Q: What does r2SCAN give for TbNdS₃ (Pnma)?
A: The volume is 22.9 Å³ per atom.

Task: estimate the r2SCAN result for Be₂La₂GeO₇ (P4̄2₁m).
Answer: volume 12.2 Å³ per atom
Experiment gives it a volume of 12.26 Å³/atom (diffraction).

Task: estimate the r²SCAN+rVV10 result for monoclinic BiSrO₃.
Answer: volume 15.3 Å³ per atom
When BiSrO3 (P21/c) is measured, the volume is 15.38 Å³/atom (diffraction).

Task: estimate the r²SCAN+rVV10 result for Au₆K₄S₅ (P6̄2c).
Answer: volume 25.8 Å³ per atom
When it is measured, the volume is 26.39 Å³/atom (diffraction).

Q: What does r²SCAN+rVV10 give for BiTeSe (C2/m)?
A: The volume is 31.1 Å³ per atom.

Task: estimate the LDA result for BiNbTi₂ (P4₂/mmc).
Answer: volume 17.8 Å³ per atom

Task: estimate the r²SCAN+rVV10 result for Cu₈Li (P1̄).
Answer: volume 11.3 Å³ per atom

Q: What does HSEsol give for pyrochlore Hf₂La₂O₇ (Fd3̄m)?
A: The volume is 13.8 Å³ per atom.

Task: estimate the r2SCAN result for ScBiSe (P4/nmm).
Answer: volume 25.6 Å³ per atom

Q: What does r²SCAN+rVV10 give for Ru₂W (Cmcm)?
A: The volume is 14.2 Å³ per atom.

Q: What does r2SCAN give for Al₃MgLa (I4̄m2)?
A: The volume is 22.4 Å³ per atom.

Q: What does revTPSS give for In₂CuPd₅ (P4/mmm)?
A: The volume is 15.2 Å³ per atom.

Task: estimate the r2SCAN result for Mn3Si2Se6 (P-31c).
Answer: volume 22.5 Å³ per atom

Task: estimate the PBEsol result for Co₄Sc₃P₄ (Immm).
Answer: volume 12.7 Å³ per atom

Q: What does r²SCAN+U give for MoCa₂O₄ (Pbca)?
A: The volume is 13.2 Å³ per atom.

Q: What does HSE06 give for pyrochlore La2Ti2O7 (Fd-3m)?
A: The volume is 12.8 Å³ per atom.
Experiment gives La2Ti2O7 (P21) a volume of 12.65 Å³/atom (diffraction).